Calculated properties

Task: estimate the r²SCAN result for Ti6O (space group No. 162).
Answer: volume 15.2 Å^3/atom
Experimentally, it has a volume of 15.43 Å³/atom (diffraction).

Task: estimate the r²SCAN result for Ta5GaSn2(2 1 0) (space group No. 140).
Answer: surface formation energy 2.10 J/m^2

Task: estimate the the study of adsorption in HSE06+D4 (starting from r2SCAN's structures) result for Cu23Ag17(0 0 1) (space group No. 1).
Answer: adsorption energy of sulfur from HSE06 with the D4 dispersion correction -1.49 eV

Q: What does r²SCAN give for Mn3Au11 (space group No. 12)?
A: The theoretical band gap is 0.00 eV.

Task: estimate the r²SCAN result for CaFe2O4-type SrY2O4.
Answer: direction-averaged CLTE at 300 K (full QHA with r2SCAN) 10.7 ×10⁻⁶ K⁻¹ and fraction of the positive contribution to thermal expansion canceled by modes with negative Grüneisen parameters at 300 K (r2SCAN) 0.00 %
Experiment gives SrY2O4 (Pnma) a linear thermal expansion coefficient of 10.7 10⁻⁶/K (polycrystal, 99% dense, 300 to 1773 K, dilatometry).

Q: What does r²SCAN give for Ca4Zr3TiV8O32 (space group I-42m) (no spin)?
A: The formation energy is -3.00 eV per atom.

Q: What does r²SCAN give for Zr10Ga3Sb3 (space group No. 189)?
A: The elongation of the Wulff shape is 1, the flatness of the Wulff polyhedron is 1.093, the surface area fraction of the dominant form on the equilibrium crystal shape is 37 %, the average surface energy γ_avg of the Wulff particle is 1.63 J/m^2, the formation energy E_f of 5 nm NPs is -0.454 eV per atom and the equilibrium crystal shape (ECS) sphericity Ψ is 0.96.

Task: estimate the r²SCAN result for T′-La2PdO4.
Answer: formation energy -2.82 eV per atom